Q: What does r2SCAN+rVV10 give for P63/mmc Nb2AlC(0001) on Pm-3m ZrRu(111)?
A: The work of separation per unit area is 4.67 J/m^2, the shortest distance across the interface is 2.40 Å and the work function difference (Nb2AlC minus ZrRu) is 0.768 eV.

Task: estimate the r2SCAN+rVV10 with HSE06 band edges result for RuP2(101) [Pnnm] with a PbZrO3(001) [Pbam] overlayer.
Answer: hole barrier from PbZrO3 into RuP2 -1.90 eV and electron barrier from RuP2 into PbZrO3 0.591 eV

Q: What does r2SCAN+rVV10 with HSE06 band edges give for Pt(111) deposited on CaF2(111)?
A: The Schottky barrier to the conduction band is 5.02 eV.

Q: What does r2SCAN+rVV10 give for Ag(111) deposited on bixbyite-type In2O3(110) (remark: this method failed a lab check: a work of adhesion's change between two substrates)?
A: The interface separation energy is 1.26 J/m^2, the min(W_sep, 2γ_metal) is 1.26 J/m^2 and the Young's contact angle is 89.2 deg.

Task: estimate the r2SCAN+rVV10 with HSE06 band edges result for Cu(100) [Fm-3m] on an AgTcO4(001) [I4_1/a] substrate (remark: this method failed a lab check: a barrier's change between two metals on one substrate).
Answer: Schottky barrier to the conduction band 0.194 eV and Schottky barrier to the valence band 2.32 eV

Q: What does dielectric-dependent PBE0 give for a GaN channel with an a-Mg0.7Ta0.3O1.45 dielectric (remark: a learned potential made the glass)?
A: The computed gate dielectric bandgap is 6.24 eV.

Task: estimate the r2SCAN meta-GGA result for VGe2 on top of SiGe(110).
Answer: interface energy per unit area 0.946 J/m^2

Q: What does r2SCAN+rVV10 give for I4/mmm MoSi2(101) on C2/m SrBi2O4(100)?
A: The shortest distance across the interface is 1.70 Å and the interface dipole barrier is 2.35 eV.

Task: estimate the HSE06 hybrid DFT result for ordered Mg0.5Hg0.5SnP2 (#82).
Answer: electron complexity factor (HSE06) 0.9, smallest principal electron effective mass (HSE06) 0.10 m_e, HSE06 electron effective mass along the heaviest direction 0.12 m_e, min[E_CB2(k) − E_CB1(k)] for k near the CBM (HSE06) 0.95 eV, assured electron complexity factor (HSE06) 0.9 and assured m*_DOS,e (HSE06) 0.10 m_e

Task: estimate the r2SCAN+rVV10 with HSE06 band edges result for NbN(10-10) [P-6m2] on a GaP(110) [F-43m] substrate (remark: this method failed a lab check: a barrier's change between two metals on one substrate).
Answer: Schottky barrier to the conduction band 0.541 eV and Schottky barrier to the valence band 1.67 eV

Q: What does r2SCAN+rVV10 with HSE06 band edges give for P21/c As2S3(010) on Pnma SrZrO3(001)?
A: The hole barrier from As2S3 into SrZrO3 is 0.627 eV and the electron barrier from SrZrO3 into As2S3 is -1.97 eV.

Q: What does r2SCAN+rVV10 give for Co3O4(100) [Fd-3m] deposited on BaSnO3(100) [Pm-3m]?
A: The work of separation per unit area is 2.35 J/m^2, the shortest distance across the interface is 1.77 Å and the interface dipole barrier is -0.253 eV.

Q: What does r2SCAN+rVV10 with HSE06 band edges give for Ga2O3(100) [C2/m] with a Na2PtO2(001) [Immm] overlayer?
A: The hole barrier from Na2PtO2 into Ga2O3 is 2.84 eV and the electron barrier from Ga2O3 into Na2PtO2 is 1.86 eV.

Task: estimate the r2SCAN+rVV10 with HSE06 band edges result for Pnma SnSe(100) on Pnnm OsP2(010).
Answer: hole barrier from SnSe into OsP2 0.392 eV and electron barrier from OsP2 into SnSe -0.00247 eV

Experiment gives Au2 Sr1 (Imma) a volume of 24.15 Å³/atom (diffraction).
Q: What does r2SCAN meta-GGA give for Au2 Sr1 (#191)?
A: The V/N is 25.4 Å^3/atom.

Task: estimate the r2SCAN+rVV10 result for Pd(001) deposited on BaF2(111).
Answer: interfacial separation 2.29 Å